Simulation summary

YTi2Rh2 (No. 139), (100) surface, 8.4 Å slab
functional: HSE06
calculated band gap Eg: 0.00 eV

Ag5Pb2O6 (No. 162)
functional: r²SCAN
unit-cell parameter a: 5.959 Å
c lattice constant: 6.466 Å
observed: a = 5.932, c = 6.41 Å (hexagonal layered, Kagome silver layers, powder, diffraction)

ScZrRuFe (F-43m), (110) surface, 8.9 Å film
functional: MACE-MPA-0 (machine-learned potential)
surface energy per unit area: 1.71 J m-2

LuHOSe (No. 11)
functional: PBEsol
volume per atom: 15.5 A^3/atom

Zr2NbSi2 (No. 127), neutral Nb antisite on the Zr site, 30-atom host supercell
functional: r²SCAN+D3(BJ)-ATM
DOS within ~0.4 eV of EF: 0.425 states/eV per atom

Ti5Ge3 (P63/mcm), Cd substituting for Ge, 1 in 12
functional: r²SCAN+SOC
remark: doubtful: it includes the strain energy of another functional's geometry
ΔE_sub: 2.62 eV

BiInS3 (No. 62), (001) surface, 19.5 Å slab
functional: r²SCAN
electron affinity (EA): 4.25 eV

zinc-blende indium nitride, Li-on-In substitution, 1 out of 27
functional: MACE-MPA-0 (machine-learned potential)
ΔE_sub: 0.57 eV

SnGeBi2Se5 (Cm), (010) surface, 11.6 Å film
functional: HISS+SOC
electron affinity (EA): 4.07 eV

Zr5Zn2Sn (No. 69), neutral missing Zr atom (11-fold site), 32-atom simulation cell, with respect to the elemental phases
functional: PET-OMat-S (machine-learned potential)
defect formation energy: 2.03 eV

TaNbFe2B2 (No. 38)
functional: PBEsol
DOS within ~0.4 eV of EF: 0.418 states/eV per atom
spin polarization around the Fermi energy: -9.53 %
largest on-site spin moment: 2.134 μB

TaMnGa2 (No. 123)
functional: r²SCAN+rVV10
DOS within ~0.4 eV of EF: 0.437 states/eV per atom
spin polarization around the Fermi energy: -13.88 %
largest on-site spin moment: 3.581 μB

LaCoPdSb2 (No. 129), (110) surface, 6.8 Å slab
functional: HSE06
calculated band gap Eg: 0.00 eV

Ti9InPd17 (No. 107)
functional: SOGGA11
DOS within ~0.4 eV of EF: 0.591 states/eV per atom

CaLa13Zr2 (No. 38), middle pair
functional: HSE06
remark: doubtful: it includes the strain energy of another functional's geometry
defect–defect interaction energy (negative if attractive): -0.118 eV

KAu2AsSe4 (No. 23)
functional: PBEsol
strong-absorption edge at α = 10 × 10⁴ cm⁻¹: 1.453 eV
reflectance at 589 nm: 34.49 %
real part of the complex refractive index at 589 nm: 3.311
imaginary refractive index (589 nm): 1.277
real part of the complex refractive index at 193 nm: 1.814
imaginary refractive index (193 nm): 1.638